{"compound": "monoclinic Rh8RuOs", "space_group": "P2/m, No. 10", "system": "-3% biaxial strain in the (100) plane", "method": "HSE06", "atomic volume [Å3/atom]": 12.9}
{"compound": "orthorhombic Ca3SiO", "space_group": "Pnma, No. 62", "system": "at 3 GPa", "method": "PBEsol", "atomic volume [Å3/atom]": 19.5, "lab value": "Ca3SiO (Pnma) at ambient pressure: volume = 20.98 Å³/atom (diffraction)"}
{"compound": "tetragonal IrMn4Ta5", "space_group": "P4/mmm, No. 123", "method": "MACE-MPA-0 (machine-learned potential)", "atomic volume [Å3/atom]": 14.7}
{"compound": "tetragonal ZnNi2Co", "space_group": "P4/mmm, No. 123", "method": "MS-B86bl", "atomic volume [Å3/atom]": 11.1}
{"compound": "trigonal AlGa4BAs6", "space_group": "P3m1, No. 156", "method": "SevenNet-0 (machine-learned potential)", "atomic volume [Å3/atom]": 21.8}
{"compound": "orthorhombic SnMgPAs", "space_group": "I212121, No. 24", "method": "PET-OMat-S (machine-learned potential)", "atomic volume [Å3/atom]": 27.0}
{"compound": "tetragonal VNbO5", "space_group": "P4/nmm, No. 129", "method": "PET-OMAD-S (machine-learned potential)", "atomic volume [Å3/atom]": 13.4}
{"compound": "tetragonal Ga2AuCuLa", "space_group": "I-4m2, No. 119", "method": "vdW-DF3-opt1", "atomic volume [Å3/atom]": 19.4}